First-principles data

HgCl2 (Pnma), r2SCAN+rVV10 optimized structure | HSE06 with spin-orbit coupling | theoretical Eg^dir 4.12 eV; vs experiment: optical gap = 4.45 eV (300 K, optical absorption edge)
tetragonal KN3 (I4/mcm) | HSEsol | theoretical Eg^dir 5.53 eV